Simulation summary

InGaN<sub>2</sub> (#31), (001) plane strained biaxially by +2%, remaining dimensions unchanged; PBE0@PBE; calculated smallest valence-to-conduction band gap at the same k-point: 1.748 eV [experimental value: In0.5Ga0.5N (alloy, wurtzite, P63mc): band gap 1.75 eV (film, 295 K, optical absorption)]
CdZn<sub>3</sub>O<sub>4</sub> (#8), (100)-plane biaxial strain: +1%; PBEsol; volume per atom: 13.0 Å3/atom
WReS<sub>3</sub>Se (#156); PBE+D3(BJ); formation energy: -0.59 eV/atom
TiSSe, free-standing 2D crystal; LDA; calculated E<sub>gap</sub>: 0.38 eV
SnGeSeTe (#31), +2% strain along [001], no Poisson relaxation; HSE06@PBE; calculated E<sub>gap</sub>: 0.74 eV
TaZrSe<sub>3</sub>Te (#156); rev-vdW-DF2; volume per atom: 24.9 Å3/atom
ScCu<sub>2</sub>GaO<sub>4</sub> (#164), at a pressure of 6 GPa; PBEsol; lattice parameter a: 3.039 Å; lattice constant c: 11.35 Å; ρ: 5.594 g/cc; mean distance to the closest neighbouring atom: 1.866 Å; shortest O–neighbor distance in the first coordination shell: 1.805 Å; distance from oxygen to the furthest atom in its first coordination sphere: 2.006 Å
Ta<sub>2</sub>NbN<sub>3</sub> (#143), uniaxial strain ε = -2.4% along [11-20]; r2SCAN; strain averaged over the two transverse directions: 0.640 %
BaTi<sub>2</sub>SnO<sub>6</sub> (#225); PBEsol; softest optical mode frequency at q = 0 (negative if unstable): -174.1 cm⁻¹
W4Ti (I4/m); PBE; ρ: 16.19 g/cc; mean distance to the closest neighbouring atom: 2.741 Å; lattice parameter a: 7.119 Å; lattice constant c: 3.170 Å; ⟨d⟩ from the Ti site to its 8 NNs: 2.772 Å
HfZrNb2N4 (Pmm2), -1% biaxial strain in the (001) plane; PET-OMat-S (machine-learned potential); volume per atom: 11.3 Å3/atom
LiZn<sub>2</sub> (#191); PET-OMAD-S (machine-learned potential); compression modulus: 60 GPa
InGa3Al2N6 (Cm), +1.5% biaxial strain in the (010) plane; PBEsol; CBM effective mass: 0.18 m_0
KNaSn7 (P3m1); PBEsol; calculated E<sub>gap</sub>: 0.00 eV
B2 IrAl (Pm-3m); revPBE; mean magnitude of the group velocity on the Fermi surface: 4.324 10⁵ m/s; G<sub>H</sub>: 90.56 GPa; Young's modulus (Voigt–Reuss–Hill average): 239.8 GPa; elastic stiffness c11: 300.1 GPa; elastic stiffness c12: 190.8 GPa; elastic stiffness c44: 127.0 GPa
hexagonal InGaO<sub>3</sub>, uniaxial strain ε = +1.5% along [0001]; PBEsol; static dielectric constant ε<sub>0</sub>: 12.9